Benchmark for α-ZrW2O8

C12. Calculations give 68.1 GPa with optB86b-vdW, 71.9 GPa with HSE06, 79.1 GPa with LDA, 66 GPa with PBE+U, 52 GPa with RPBE, 66.7 GPa with rVV10, 76.6 GPa with r2SCAN0, 72.2 GPa with PBE0, 60 GPa with BLYP, 67.9 GPa with B3LYP, 71.7 GPa with PBEsol, 64.7 GPa with PBE, 74 GPa with SCAN and 72 GPa with r2SCAN. In the lab it is 75.5 GPa (0 K, resonant ultrasound).

Density. Calculations give 4.99 g/cm³ with r2SCAN, 5.03 g/cm³ with r2SCAN+rVV10, 5.01 g/cm³ with HSE06 and 5.02 g/cm³ with r2SCANh. Experiment gives 5.072 g/cm³, 5210 kg/m³, or 5.21 g/cm³ (cubic), 5.0345 g/cm³ (cubic, ordered, 0.3 K) and 5.08 g/cm³.

Volume. Calculations give 17.75 Å³/atom with r2SCAN, 18.66 Å³/atom with RPBE, 17.69 Å³/atom with PBE0, 17.69 Å³/atom with HSE06, 18.79 Å³/atom with vdW-DF2, 17.65 Å³/atom with r2SCAN+D4, 18.54 Å³/atom with revPBE, 17.9 Å³/atom with optB86b-vdW, 17.7 Å³/atom with PBEsol, 17.25 Å³/atom with LDA, 18.19 Å³/atom with PBE, 17.37 Å³/atom with HSEsol, 17.95 Å³/atom with rev-vdW-DF2 and 17.62 Å³/atom with SCAN. Experiment gives 17.44 Å³/atom (diffraction).

C44. Calculations give 27.3 GPa with MS2, 25.7 GPa with PBEsol, 28 GPa with revPBE, 25.3 GPa with vdW-DF3-opt2, 27.9 GPa with SCAN, 28.4 GPa with r2SCANh, 25.6 GPa with vdW-DF2, 22.9 GPa with LDA, 25 GPa with optB88-vdW, 25 GPa with optB86b-vdW, 29.8 GPa with HSE06, 27.4 GPa with r2SCAN, 27.3 GPa with PBE and 29.8 GPa with PBE0. In the lab it is 27.4 GPa (alpha, cubic, 300 K, resonant ultrasound) and 26.2 GPa (alpha, cubic, single crystal, 300 K, pulse-echo ultrasound).

Highest zone-center phonon (calculated without LO-TO splitting). Calculations give 1036 cm⁻¹ with r2SCAN and 1055 cm⁻¹ with r2SCANh. Measurements give 1030 cm⁻¹ (powder, 298 K, Raman).

Band gap. Calculations give 4.77 eV with TASK, on the r2SCAN structure, 3.64 eV with rev-vdW-DF2, 3.64 eV with LDA, 6.65 eV with DD-r2SCANH with spin-orbit coupling, on the r2SCAN structure, 3.64 eV with PBE, 4.30 eV with LAK, on the r2SCAN structure, 4.16 eV with r2SCAN, 3.64 eV with vdW-DF3-opt2, 6.29 eV with r2SCAN0, on the r2SCAN structure, 6.40 eV with r2SCAN0, 6.03 eV with PBE0, 3.64 eV with optB88-vdW, 4.12 eV with r2SCAN, corrected for spin-orbit coupling and 3.63 eV with PBEsol. In the lab it is 4.0 eV (powder).